ZnPt2Li2Ge2 (space group #25) was studied in DFT (r2SCAN), where its energy of formation equals -0.55 eV/atom.
Within DFT (r2SCAN), B20 SnRh is found to have a net moment of 0.00 μB/atom.
MoTc2B4C (space group P3m1) was studied in DFT (r2SCAN), where its density equals 7.72 g/cm³, its energy above competing phases equals 71 meV/atom, its cohesive energy equals 6.66 eV/atom and its states at Fermi level equals 0.25 per eV per atom.
Cs3Li2GeAs3 (space group P-62m) was studied in hybrid DFT (HSE06), where its computed least direct gap equals 1.65 eV.
MoAsTeSe (space group #164) was studied in hybrid DFT (HSE06), where its computed band gap equals 0.69 eV.
V2GeC (space group P63/mmc) was studied in DFT (r2SCAN), where its energy of formation equals -0.54 eV/atom.
Within DFT (r2SCAN), TaK3O4 (space group #31) is found to have a density of 3.48 g/cm³, an energy above competing phases of 23 meV/atom and a cohesive energy of 5.17 eV/atom.
Within DFT (r2SCAN), Ca2BaSb2 (space group #164) is found to have a volume of 39.1 Å³/atom.
TcY3 (space group #62) was studied in DFT (r2SCAN), where its bulk modulus equals 59 GPa, its shear modulus equals 27 GPa and its Young's modulus equals 71 GPa.
AlAgTe2 (space group #115) was studied in r2SCAN+rVV10, where its volume equals 30.3 Å³/atom. Experiment gives AlAgTe2 (I-42d) a volume of 29.31 Å³/atom (diffraction).
Li2Ca3Ge2Te6 (space group R-3m) was studied in r2SCAN+rVV10, where its lowest optical vibration at Γ equals 33 cm⁻¹, its highest vibration at Γ, with the longitudinal shift equals 359 cm⁻¹ and its mean frequency of the polar vibrations equals 40 cm⁻¹.
ReSi (space group #198) was studied in DFT (r2SCAN), where its width of the hyperbolic range of photon energy equals 0.00 eV, its chroma C* equals 2, its lightness L* equals 73, its redness a* equals -2, its yellowness b* equals -1 and its share of sunlight that a flat surface absorbs equals 50 %.